First-principles data

Task: estimate the rVV10 result for InGa₅Te₃Se₃ in Cm, no. 8 (remark: without LO-TO splitting).
Answer: highest optical phonon frequency at Γ 268 cm^-1

Task: estimate the MACE-MPA-0 (machine-learned potential) result for MoNiAl₂ in Fm3̄m, no. 225.
Answer: formation enthalpy -0.21 eV atom⁻¹

Task: estimate the PET-OMat-S+D3(BJ) (machine-learned potential) result for HfSiO₄ in I4₁/amd, no. 141 (+1.5% equibiaxial strain in (001)).
Answer: volume 11.0 Å³/atom
In experiments on unstrained HfSiO4 (I41/amd), the volume is 10.73 Å³/atom (diffraction).

Task: estimate the PET-OMat-S (machine-learned potential) result for BaSrCa₂Ni₄Si₄ in I4mm, no. 107.
Answer: transverse acoustic velocity vT in polycrystalline form 2.556 km s⁻¹ and θD from the mean sound velocity 299.1 K

Q: What does PBEsol give for Al3PAs2 in P3m1?
A: The electron effective mass is 0.31 m0.

Q: What does r²SCAN give for Ga₄PAs₂Sb in I4̄2m, no. 121 (using the Al₄PAs₂Sb cell parameters)?
A: The average distance from each atom to its closest neighbor is 2.438 angstrom and the ⟨d⟩ from the Ga site to its 4 NNs is 2.492 angstrom.

Task: estimate the PBEsol result for MgTe in F-43m (+1.6% biaxial strain in the (001) plane).
Answer: lowest ω_opt(Γ) (< 0 if imaginary) 231.1 cm^-1, mean high-frequency relative permittivity 5.592, mean phonon thermal conductivity κph at a temperature of 300 K 11.58 W/m-K, in-plane (⊥ c) lattice thermal conductivity at 300 K 11.53 W/m-K, phonon thermal conductivity along the c-axis at 300 K 11.70 W/m-K and average lattice thermal conductivity of the isotopically pure crystal at 300 K 11.96 W/m-K

Task: estimate the PBEsol result for BeZnTe₂ in P4̄m2, no. 115 (uniaxial [110] strain of +1.6%).
Answer: lowest ω_opt(Γ) (< 0 if imaginary) 71.47 cm^-1, mean high-frequency relative permittivity 8.236, mean phonon thermal conductivity κph at a temperature of 300 K 20.55 W/m-K, in-plane (⊥ c) lattice thermal conductivity at 300 K 21.68 W/m-K, phonon thermal conductivity along the c-axis at 300 K 18.29 W/m-K and average lattice thermal conductivity of the isotopically pure crystal at 300 K 22.35 W/m-K

Task: estimate the r²SCAN result for TaNbRu₄Ir₂ in I4/mmm, no. 139.
Answer: lowest ω_opt(Γ) (< 0 if imaginary) 91.36 cm^-1

Q: What does rVV10 give for Ge₂Bi₂S₅ in P3̄m1, no. 164?
A: The VRH shear modulus G is 27.24 GPa, the isotropic Young's modulus in the Voigt–Reuss–Hill (VRH) scheme is 67.66 GPa, the C11 is 99.50 GPa, the C12 is 26.94 GPa and the C13 is 25.55 GPa.

Q: What does HSE06 give for Ta₂WMo in F4̄3m, no. 216?
A: The volume is 16.5 Å³/atom.

Q: What does HISS give for Cd₂HgSeTeS in C2, no. 5?
A: The volume is 29.3 Å³/atom.

Q: What does r²SCAN give for CsSrBiBr6 in P312 (remark: without LO-TO splitting)?
A: The highest optical phonon frequency at Γ is 159 cm^-1.

Q: What does vdW-DF-cx give for RbK4AuP2 in R-3m?
A: The formation enthalpy is -0.46 eV atom⁻¹.

Task: estimate the r²SCAN result for SiGe in P3̄m1, no. 164 (+1.5% equibiaxial strain in (0001)).
Answer: volume 21.9 Å³/atom

Q: What does HSE06 give for BeS in P4₂/mnm, no. 136?
A: The unit-cell edge length a is 5.894 angstrom, the c-axis lattice parameter is 3.448 angstrom, the density is 2.278 g/cm³, the average distance from each atom to its closest neighbor is 2.082 angstrom and the avg. distance from S to its 4 NNs is 2.104 angstrom.
When BeS (cubic, F-43m) is measured, the density is 2.36 g/cm³ (298 K).